ErVO4 (I41/amd): calculated and measured properties

C44
- measured: 50.1 GPa (Brillouin scattering)
- calculated, vdW-DF-cx: 47.7 GPa
- calculated, r2SCAN+rVV10: 51.8 GPa
- calculated, PBE0: 51.9 GPa
- calculated, RPBE: 43.2 GPa
- calculated, PBE+D3: 46.7 GPa
- calculated, MS2: 47.7 GPa
- calculated, DFT (PBE): 45.6 GPa
- calculated, DFT (PBEsol): 47.6 GPa
- calculated, vdW-DF2: 45.1 GPa
- calculated, vdW-DF3-opt2: 47.8 GPa
- calculated, r2SCAN meta-GGA: 51.3 GPa
- calculated, rVV10: 46.1 GPa
- calculated, DFT-LDA: 49.5 GPa
- calculated, HSE06 hybrid DFT: 51.7 GPa

C11
- measured: 256.6 GPa (Brillouin scattering)
- calculated, PBE0: 263 GPa
- calculated, rVV10: 259 GPa
- calculated, r2SCAN+rVV10: 286 GPa
- calculated, DFT (PBEsol): 267 GPa
- calculated, r2SCANh: 280 GPa
- calculated, HSE06 hybrid DFT: 261 GPa
- calculated, r2SCAN meta-GGA: 274 GPa
- calculated, BLYP: 227 GPa
- calculated, DFT-LDA: 296 GPa
- calculated, optB86b-vdW: 265 GPa
- calculated, DFT (PBE): 239 GPa
- calculated, r2SCAN0: 287 GPa
- calculated, vdW-DF-cx: 266 GPa
- calculated, r2SCAN+D4: 281 GPa

Volume
- measured: 13.17 Å³/atom (diffraction)
- calculated, PBE0: 12.93 Å³/atom
- calculated, revTPSS: 13.1 Å³/atom
- calculated, BEEF-vdW: 13.47 Å³/atom
- calculated, HSE06 hybrid DFT: 12.94 Å³/atom
- calculated, DFT (PBEsol): 12.82 Å³/atom
- calculated, DFT (PBE): 13.3 Å³/atom
- calculated, optB88-vdW: 13.15 Å³/atom
- calculated, SCAN: 12.81 Å³/atom
- calculated, rev-vdW-DF2: 13.07 Å³/atom
- calculated, vdW-DF3-opt2: 13.01 Å³/atom
- calculated, r2SCANh: 12.85 Å³/atom
- calculated, revPBE: 13.59 Å³/atom
- calculated, revPBE+D3: 13.11 Å³/atom
- calculated, HSEsol: 12.61 Å³/atom

C13
- measured: 79 GPa (Brillouin scattering)
- calculated, MS2: 97 GPa
- calculated, revPBE+D3: 85.3 GPa
- calculated, HSE06 hybrid DFT: 92.2 GPa
- calculated, r2SCAN+D3: 94.8 GPa
- calculated, SCAN: 99.7 GPa
- calculated, DFT-LDA: 99.5 GPa
- calculated, rVV10: 87.6 GPa
- calculated, r2SCANh: 95.3 GPa
- calculated, PBE0: 92.5 GPa
- calculated, DFT (PBEsol): 91.8 GPa
- calculated, r2SCAN meta-GGA: 93.5 GPa
- calculated, DFT (PBE): 85.4 GPa
- calculated, B3LYP: 88.5 GPa
- calculated, optB88-vdW: 88.9 GPa

C12
- measured: 53 GPa (Brillouin scattering)
- calculated, r2SCAN meta-GGA: 54.9 GPa
- calculated, HSE06 hybrid DFT: 51.1 GPa
- calculated, DFT-LDA: 63.1 GPa
- calculated, HSEsol: 56.9 GPa
- calculated, DFT (PBEsol): 55.2 GPa
- calculated, PBE0: 51.4 GPa
- calculated, optB88-vdW: 53.2 GPa
- calculated, r2SCAN+D4: 56.1 GPa
- calculated, HSE06+D3: 56.4 GPa
- calculated, MS2: 58.3 GPa
- calculated, DFT (PBE): 48.2 GPa
- calculated, RPBE: 41.6 GPa
- calculated, r2SCANh: 55.3 GPa
- calculated, vdW-DF2: 46.7 GPa

C33
- measured: 313 GPa (Brillouin scattering)
- calculated, optB88-vdW: 314 GPa
- calculated, MS2: 323 GPa
- calculated, HSE06 hybrid DFT: 336 GPa
- calculated, r2SCAN0: 358 GPa
- calculated, RPBE: 280 GPa
- calculated, PBE0: 338 GPa
- calculated, optB86b-vdW: 317 GPa
- calculated, vdW-DF-cx: 322 GPa
- calculated, B3LYP: 318 GPa
- calculated, revTPSS: 318 GPa
- calculated, DFT (PBEsol): 330 GPa
- calculated, r2SCAN meta-GGA: 336 GPa
- calculated, DFT (PBE): 302 GPa
- calculated, DFT-LDA: 358 GPa